* NbS2 [P-6m2]: r²SCAN+D3(BJ) ρ 4.165 g/cm³, mean distance to the closest neighbouring atom 2.470 Å, unit cell dimension a 3.330 Å, c-axis lattice parameter 6.519 Å, avg. NN distance at the Nb site (6 neighbors) 2.470 Å; vs experiment: NbS2 (P-6m2): a = 3.29 Å (film, 1 layer, 30 K, LEED); NbS2 (phase not stated): density 4.4 g/cm³
* Ba4Zn6TlInSn8 [I-42m]: r²SCAN ρ 6.773 g/cm³, mean distance to the closest neighbouring atom 2.952 Å, unit cell dimension a 6.907 Å, c-axis lattice parameter 22.72 Å, avg. NN distance at the In site (4 neighbors) 2.881 Å
* Pu4BiAs3 [Pm-3m]: PBEsol ρ 11.31 g/cm³, mean distance to the closest neighbouring atom 2.958 Å, unit cell dimension a 5.915 Å, avg. NN distance at the As site (6 neighbors) 2.958 Å
* TaCo3 [I4/mmm]: r²SCAN ρ 12.65 g/cm³, mean distance to the closest neighbouring atom 2.539 Å, unit cell dimension a 3.614 Å, c-axis lattice parameter 14.38 Å, smallest separation between any cobalt atom and another atom 2.536 Å; vs experiment: TaCo3 (α, Cu3Au type, Pm-3m): density 12.25 g/cm³ (X-ray density, metastable phase, X-ray diffraction)
* PtO2F [C2221]: PBEsol (remark: doubtful) ρ 7.493 g/cm³, unit cell dimension a 6.444 Å, length of lattice vector b 6.625 Å, c-axis lattice parameter 5.110 Å
* ZrGe2 [P6222]: r²SCAN ρ 7.230 g/cm³, mean distance to the closest neighbouring atom 2.783 Å, unit cell dimension a 5.155 Å, c-axis lattice parameter 7.082 Å, avg. NN distance at the Ge site (14 neighbors) 3.070 Å
* Cu2Ge [Fm-3m]: r²SCAN ρ 7.454 g/cm³, mean distance to the closest neighbouring atom 2.436 Å, unit cell dimension a 5.625 Å, avg. NN distance at the Cu site (4 neighbors) 2.436 Å
* CuMoSe3Te [Pm]: rev-vdW-DF2 ρ 6.658 g/cm³, mean distance to the closest neighbouring atom 2.498 Å, unit cell dimension a 6.175 Å, length of lattice vector b 3.455 Å, c-axis lattice parameter 6.263 Å, cell angle beta (conventional cell) 102.0 °